When Ga2AlP3 (I-4m2) is calculated with r²SCAN, the magnetic moment per atom is 0.00 μB per atom.

Experimentally, Zn2Te3O8 (C2/c) has a band gap of 3.75 eV (single crystal, optical absorption). When zincospiroffite (Zn₂Te₃O₈) is calculated with G0W0 with spin-orbit coupling, the computed band gap E_g is 5.43 eV.

As measured, W2InAgO8 (P2/c) has a volume of 12.95 Å³/atom (diffraction). We ran HSE on W₂InAgO₈ (P2/c, #13) and found that its cell volume per atom is 12.8 Å³ per atom.

We ran RPBE on the (100) surface of pyrite-type RhTe₂ and found that its ΔE_ads of undissociated O₂ at the RPBE level is -0.11 eV.

We ran r²SCAN on the (011̄2) surface of MgBaO₂ (P3₁21, #152) and found that its surface energy γ is 1.08 J/m^2.

When the (101) surface of Ru₅MgSc₆ (Immm, #71) is calculated with r²SCAN, the surface energy γ is 1.77 J/m^2.

We ran DD-RSH-CAM with spin-orbit coupling on CdHfO3 (Pnma) and found that its computed band gap E_g is 4.97 eV.

We ran r2SCANh on Mo₂Ca₃O₇ (Cmc2₁, #36) and found that its magnetic moment per atom is 0.00 μB per atom.

We ran r2SCAN+U, scaled to measurement on MgMoTeO6 (P21212) and found that its E_em(Mn²⁺) from r²SCAN+U is 1.87 eV.

We ran r²SCAN on Ti₈BiO₇ (Cmmm, #65) and found that its ΔE_f is -2.46 eV atom⁻¹.

We ran r²SCAN on the (213̄0) surface of Bi₂CoHf₆ (P6̄2m, #189) (spin polarisation off) and found that its surface energy γ is 1.46 J/m^2.

When BiBa₆P₃ (P2₁/m, #11) is calculated with HSE, the cell volume per atom is 40.7 Å³ per atom.

When Bi12AlO20 (I23) is calculated with r²SCAN, the computed band gap E_g is 0.00 eV.

When CaB2C6 (Fmm2) is calculated with r2SCAN+rVV10, the cell volume per atom is 11.3 Å³ per atom.

When Rh₅GeSi₂ (Pbam, #55) is calculated with r²SCAN, the ΔE_f is -0.65 eV atom⁻¹.

When AlReGe (I4mm, #107) is calculated with r2SCANh, the cell volume per atom is 14.1 Å³ per atom.